DFT (r2SCAN) predicts that Rb2SiF6 in Fm-3m has a volume of 16.5 Å³/atom.
DFT (PBE) predicts that Th2Ir3Si5 in Ibam, No. 72 has a volume of 17.5 Å³/atom.
When TbMnSi (P4/nmm) is measured, the volume is 19.09 Å³/atom (diffraction). DFT (r2SCAN) predicts that TbMnSi in P4/nmm, No. 129 has a volume of 19.4 Å³/atom.
DFT (r2SCAN) gives GdPtP in P-6m2, No. 187 a volume of 19.4 Å³/atom.
r²SCAN+D4 predicts that SiH2Se in Cm, No. 8 has a volume of 19.0 Å³/atom.
As measured, Ba2MnS3 (Pnma) has a volume of 27.35 Å³/atom (25 K, diffraction). r²SCAN+rVV10 predicts that Ba2MnS3 in Pnma, No. 62 has a volume of 26.9 Å³/atom.
r²SCAN+rVV10 gives La3O4I in P4/mmm, No. 123 a volume of 20.6 Å³/atom.
r²SCAN+rVV10 gives KCu4Ge2 in R-3m a volume of 17.7 Å³/atom.
DFT (r2SCAN) gives LiZnIn2P3 in I-4m2, No. 119 a volume of 21.3 Å³/atom.
Experiment gives HgAl2Se4 (I-4) a volume of 24.99 Å³/atom (diffraction). HSEsol gives HgAl2Se4 in I-42m a volume of 24.9 Å³/atom.
DFT (r2SCAN) gives GdPd4In3 in Im-3m, No. 229 a volume of 18.6 Å³/atom.
Experiment gives Ba2DySbO6 (Fm-3m) a volume of 14.98 Å³/atom (diffraction). DFT (r2SCAN) predicts that Ba2DySbO6 in Fm-3m has a volume of 15.0 Å³/atom.